DFT results

- Sr<sub>3</sub>Nb<sub>2</sub>O<sub>8</sub> [R-3m], gap: G0W0, wavelength: 589, thickness: 500: r2SCAN with independent particles and G0W0's gap difference in optical absorption threshold between polarizations 0.20 eV, absorption coefficient at 589 nm 0.00 per μm, theoretical maximum solar cell efficiency for a film 500 nm thick 0.0 %, high-frequency dielectric constant ε<sub>∞</sub> in the independent-particle approximation 3.45, V-number 46.7
- KInO<sub>2</sub> [R-3m], gap: HSE06, wavelength: 589, thickness: 500: r2SCAN with independent particles and HSE06's gap difference in optical absorption threshold between polarizations 0.03 eV, absorption coefficient at 589 nm 0.00 per μm, theoretical maximum solar cell efficiency for a film 500 nm thick 0.0 %, high-frequency dielectric constant ε<sub>∞</sub> in the independent-particle approximation 3.48, V-number 30.5
- Ba<sub>2</sub>CdTe<sub>3</sub> [Pnma], gap: HSE06, wavelength: 589, thickness: 500: r2SCAN+rVV10 with independent particles and HSE06's gap difference in optical absorption threshold between polarizations 0.16 eV, absorption coefficient at 589 nm 0.00 per μm, theoretical maximum solar cell efficiency for a film 500 nm thick 13.5 %, high-frequency dielectric constant ε<sub>∞</sub> in the independent-particle approximation 6.54
- TlInS<sub>2</sub>-III, gap: HSE06, wavelength: 589, thickness: 500: r2SCAN+rVV10 with independent particles and HSE06's gap difference in optical absorption threshold between polarizations 0.12 eV, absorption coefficient at 589 nm 0.94 per μm, theoretical maximum solar cell efficiency for a film 500 nm thick 6.1 %, high-frequency dielectric constant ε<sub>∞</sub> in the independent-particle approximation 8.68 [measured: TlInS2 (C2/c): electronic permittivity 6.55 (in the basal plane, 300 K, Wemple-DiDomenico fit to the visible and near-infrared index)]
- wakefieldite (YVO<sub>4</sub>), gap: HSE06, wavelength: 589, thickness: 500: r2SCAN with independent particles and HSE06's gap difference in optical absorption threshold between polarizations 0.07 eV, absorption coefficient at 589 nm 0.00 per μm, theoretical maximum solar cell efficiency for a film 500 nm thick 0.0 %, high-frequency dielectric constant ε<sub>∞</sub> in the independent-particle approximation 4.10, V-number 28.4
- pyrochlore Y<sub>2</sub>Ti<sub>2</sub>O<sub>7</sub>, gap: HSE06, wavelength: 589, thickness: 500: r2SCAN with independent particles and HSE06's gap difference in optical absorption threshold between polarizations 0.00 eV, absorption coefficient at 589 nm 0.00 per μm, theoretical maximum solar cell efficiency for a film 500 nm thick 0.0 %, high-frequency dielectric constant ε<sub>∞</sub> in the independent-particle approximation 4.75, V-number 24.4
- Sr<sub>24</sub>Hf<sub>6</sub>O<sub>35</sub>Te [P1], gap: HSE06, wavelength: 589, thickness: 500: r2SCAN with independent particles and HSE06's gap difference in optical absorption threshold between polarizations 0.44 eV, absorption coefficient at 589 nm 0.00 per μm, theoretical maximum solar cell efficiency for a film 500 nm thick 0.0 %, high-frequency dielectric constant ε<sub>∞</sub> in the independent-particle approximation 3.73, V-number 31.2
- GeSe<sub>2</sub> [P4<sub>2</sub>/nmc], gap: HSE06, wavelength: 589, thickness: 500: r2SCAN with independent particles and HSE06's gap difference in optical absorption threshold between polarizations 0.49 eV, absorption coefficient at 589 nm 4.38 per μm, theoretical maximum solar cell efficiency for a film 500 nm thick 26.2 %, high-frequency dielectric constant ε<sub>∞</sub> in the independent-particle approximation 7.85
- Cu<sub>2</sub>MgSiS<sub>4</sub> [Pmn2<sub>1</sub>], gap: HSE06, wavelength: 589, thickness: 500: r2SCAN with independent particles and HSE06's gap difference in optical absorption threshold between polarizations 0.20 eV, absorption coefficient at 589 nm 0.00 per μm, theoretical maximum solar cell efficiency for a film 500 nm thick 2.3 %, high-frequency dielectric constant ε<sub>∞</sub> in the independent-particle approximation 5.69, V-number 15.7
- Lu<sub>2</sub>MoO<sub>6</sub> [C2/c], gap: HSE06, wavelength: 589, thickness: 500: r2SCAN with independent particles and HSE06's gap difference in optical absorption threshold between polarizations 0.06 eV, absorption coefficient at 589 nm 0.00 per μm, theoretical maximum solar cell efficiency for a film 500 nm thick 0.5 %, high-frequency dielectric constant ε<sub>∞</sub> in the independent-particle approximation 4.72, V-number 24.3
- Be<sub>2</sub>Si<sub>2</sub>AsP<sub>3</sub> [C2], gap: HSE06, wavelength: 589, thickness: 500: r2SCAN with independent particles and HSE06's gap difference in optical absorption threshold between polarizations 0.12 eV, absorption coefficient at 589 nm 0.03 per μm, theoretical maximum solar cell efficiency for a film 500 nm thick 3.1 %, high-frequency dielectric constant ε<sub>∞</sub> in the independent-particle approximation 8.70
- Li<sub>23</sub>CuNb<sub>8</sub>O<sub>32</sub> [Cm], gap: HSE06, wavelength: 589, thickness: 500: r2SCAN with independent particles and HSE06's gap difference in optical absorption threshold between polarizations 0.15 eV, absorption coefficient at 589 nm 0.00 per μm, theoretical maximum solar cell efficiency for a film 500 nm thick 1.6 %, high-frequency dielectric constant ε<sub>∞</sub> in the independent-particle approximation 3.89, V-number 30.4